When rhombohedral MoS2 is calculated with PBE+D3(BJ), the calculated smallest direct gap is 1.774 eV. We ran PBE on orthorhombic BaCu3O4 (space group Cmmm, No. 65) ((001) in-plane biaxial strain of +1%) and found that its electronic DOS in a window of about ±0.2 eV centered on the Fermi energy is 0.394 states/eV per atom, its strain energy per atom is 3.129 meV per atom and its average of the two in-plane principal stresses (tension taken as positive) is 3.146 GPa. When monoclinic Ta3VO10 (space group Pm, No. 6) is calculated with PBEsol (remark: doubtful), the electron effective mass m* is 2.93 m_e. We ran SevenNet-l3i5 (machine-learned potential) on hexagonal RhCo (space group P-6m2, No. 187) and found that its formation energy per atom is 0.08 eV per atom. We ran GFN1-xTB (tight binding) on NiSi (space group P63/mmc) and found that its mean atomic volume is 16.5 Å^3/atom. When NiSi (Pnma) is measured, the volume is 12.10 Å³/atom (diffraction). When rhombohedral W2CTa (space group R-3m, No. 166) is calculated with PET-OMAD-S (machine-learned potential) (remark: without LO-TO splitting), the top zone-centre optical mode is 613 1/cm. We ran PBEsol on orthorhombic TiTaO4 (space group Cmmm, No. 65) (under 2.5 GPa) and found that its electronic DOS in a window of about ±0.2 eV centered on the Fermi energy is 0.548 states/eV per atom, its spin polarisation of the electronic states near the Fermi level is 31.88 % and its highest spin magnetic moment among all atomic sites is 0.309 μ_B. We ran r2SCAN on hexagonal Rb3FeCo2F9 (space group P63/mmc, No. 194) and found that its calculated k-mesh bandgap (can be wider than the actual bandgap, values under 0.1 eV given as 0) is 0.17 eV.